1. HgPo (Fm-3m): HSE06 ΔE_f -0.01 eV/atom
2. HoGaO3 (Pnma): r2SCAN ΔE_f -3.04 eV/atom
3. monoclinic Cs3 Er1 Te3 (C2/m): r²SCAN+rVV10 ΔE_f -1.43 eV/atom
4. tetragonal Ho1 Si1 Ti1 (P4/nmm): r2SCAN ΔE_f -0.74 eV/atom
5. tetragonal Pd8 Se1 (I4/mmm): r²SCAN+rVV10 ΔE_f -0.03 eV/atom
6. rhombohedral DyOF: r²SCANh ΔE_f -4.29 eV/atom
7. tetragonal Al4 Co5 Ge1 (P4/mmm): PBEsol ΔE_f -0.52 eV/atom
8. tetragonal Co1 Ga1 Mn1 (I4mm), spin polarization neglected: r2SCAN ΔE_f 0.20 eV/atom
9. Ruddlesden-Popper Sr₃Hf₂O₇ (Cmc2₁): r2SCAN ΔE_f -3.56 eV/atom
10. monoclinic Cu2 S1 Se2 Zr1 (C2/m): r2SCAN ΔE_f -0.95 eV/atom
11. tetragonal Ga2 Ge1 Mg1 N4 (I4̄2m): HSE06 ΔE_f -0.57 eV/atom
12. tetragonal B1 C2 Sc2 (I4/mmm): r²SCAN+rVV10 ΔE_f -0.72 eV/atom
13. α-La₂S₃: r2SCAN ΔE_f -2.52 eV/atom; vs expt.: formation enthalpy -1184.1 kJ/mol (rhomb, 298 K)
14. trigonal As1 K1 O6 Te1 (P312): HSE06 ΔE_f -1.30 eV/atom
15. Sr2CuWO6 (I4/m): r²SCAN+U ΔE_f -2.50 eV/atom
16. cubic Ge1 Pt1 Te1 (P2₁3): r2SCAN ΔE_f -0.48 eV/atom
17. AuSn5Se4 (I4/mmm): r²SCAN+rVV10 ΔE_f -0.35 eV/atom
18. orthorhombic Ag1 Na1 Pd1 Se2 (Cmc2₁): r2SCAN ΔE_f -0.59 eV/atom
19. chalcopyrite CdSiAs₂ (I4̄2d): r²SCANh ΔE_f -0.22 eV/atom; vs expt.: formation enthalpy -74.5 kJ/mol
20. cubic Ge1 N1 Pr3 (Pm3̄m): r²SCAN+rVV10 ΔE_f -0.99 eV/atom
21. cubic Ge1 S2 (Pa3̄): r²SCAN+rVV10 ΔE_f 0.02 eV/atom; vs expt.: Ge1 S2 (P21/c): formation enthalpy -125 kJ/mol (at 298 K, by fluorine bomb calorimetry)
22. tetragonal Cd3 Tm5 (P4/mmm): r2SCAN ΔE_f -0.27 eV/atom
23. tetragonal Ca1 Ge3 Sr4 (I4/mcm): r2SCAN ΔE_f -0.69 eV/atom
24. cubic Cr2 Mg1 O4 (Fd3̄m): r²SCAN+U ΔE_f -2.62 eV/atom; vs expt.: formation enthalpy -2.5928 eV/atom (298 K)